Computed values

crystal, symmetry, case, theory, remark, result, observed
BaSrAsI, R3m, under biaxial strain of +0.8% in the (11-20) plane, MACE-MPA-0 (machine-learned potential), -, lowest q = 0 optical phonon frequency ν_opt (minus sign if imaginary) 45.49 cm⁻¹, -
PbTiF6, Fm-3m, [001] axis strained uniaxially by +1.5%, r2SCAN, -, atomic volume 20 Å3/atom, -
Zr2MoSe3Te3, P3m1, -, r²SCAN+rVV10, -, K_0 33 GPa, -
SrCaAu2P2, P-3m1, -, PBEsol, -, C44 33.11 GPa; VRH Poisson's ratio 0.264; longitudinal wave speed c_L in a polycrystal 4.182 km/s; transverse elastic wave velocity in the polycrystal 2.368 km/s; Debye temperature from elastic wave velocities 282.8 K, -
CsRbLi4Sb2, Pmm2, -, sX-LDA, -, calculated electronic band gap 0.9 eV, -
AlBP2, R3m, [0001] axis strained uniaxially by +1%, r2SCAN, -, average lateral strain -0.181 %, -
Ga3In2As4Sb, R3m, -, PBEsol, -, C44 26.72 GPa; VRH Poisson's ratio 0.287; H_V (empirical estimate) 4.305 GPa; longitudinal wave speed c_L in a polycrystal 4.169 km/s; transverse elastic wave velocity in the polycrystal 2.280 km/s; Debye temperature from elastic wave velocities 255.3 K, -
zinc-blende CdTe, F-43m, -2% biaxial strain in the (111) plane, LC-ωPBE, -, calculated E_g^dir 6.028 eV, "unstrained CdTe (F-43m): band gap 1.5 eV (single crystal, 300 K, photoacoustic absorption edge)"
Au2Si, Cmc2_1, -, PET-MAD-S 1.6 (machine-learned potential), -, ΔE relative to Fm-3m -11.30 meV atom⁻¹, -
Sc3GaO, Pm-3m, -, r2SCAN, -, unit cell dimension a 4.337 Å; density ρ 4.492 g/cm³; mean distance to the closest neighbouring atom 2.348 Å; mean nearest-neighbour (NN) distance of scandium for a coordination number of 2 2.168 Å, -
PtPdAgIn, Pmmm, -, vdW-DF2, without LO-TO splitting, top zone-centre optical mode 149 cm⁻¹, -
SrZn5, P6/mmm, -, PET-OMat-S (machine-learned potential), -, lowest q = 0 optical phonon frequency ν_opt (minus sign if imaginary) 76.37 cm⁻¹, -